Benchmark for La3WO6Cl3 (P63/m)

Highest zone-center phonon (calculated without LO-TO splitting)
- calculated, r2SCAN: 776 cm⁻¹
- expt.: 777 cm⁻¹ (Raman)

Volume
- calculated, r2SCAN: 16.19 Å³/atom
- calculated, r2SCAN+rVV10: 15.96 Å³/atom
- expt.: 15.98 Å³/atom (293 K, diffraction)

Band gap
- calculated, r2SCAN: 3.60 eV
- calculated, DD-r2SCANH with spin-orbit coupling: 5.36 eV
- calculated, r2SCAN+rVV10: 3.58 eV
- calculated, HSE06: 4.56 eV
- expt.: 3.84 eV (optical gap, powder, diffuse reflectance)